Simulation summary

WC predicts that LaYGa$_2$ (Amm2) has a calculated band gap of 0.00 eV.
BLYP gives YAu$_2$Zn$_3$ (P6/mmm) a formation energy of -0.55 eV/atom.
r2SCAN predicts that AgInGeO$_4$ (I-4) has an elastic constant C33 of 57.06 GPa, an elastic constant C44 of 14.83 GPa, a Poisson's ratio (Hill average) of 0.404, a longitudinal speed of sound in a polycrystal of 3.918 km/s, a transverse speed of sound in a polycrystal of 1.570 km/s and an elastic Debye temperature of 208.4 K.
r2SCAN+rVV10 predicts that MgCd$_5$Zn$_4$Sn$_2$ (I4/mmm) has a formation energy of 0.09 eV/atom.
r2SCAN gives φ-AgIn2 (I4/mcm) (-4.5% biaxial strain in the (110) plane) a volume of 21.6 Å³/atom. Measurements on unstrained AgIn2 (I4/mcm) find a volume of 22.17 Å³/atom (diffraction).
r2SCAN predicts that Ta$_2$NbIr (Fm-3m) has a lattice constant a of 6.437 Å, a density of 16.11 g/cm³ and a mean distance to the nearest neighbour of 2.787 Å.
DD-PBE0 predicts that Na$_2$CaGeCl$_6$ (R3) (under biaxial strain of -2.25% in the (0001) plane, other dimensions fixed) has a calculated smallest direct gap of 6.274 eV.
PBEsol predicts that CrP2 (P63/mmc) has a formation energy of -0.43 eV/atom.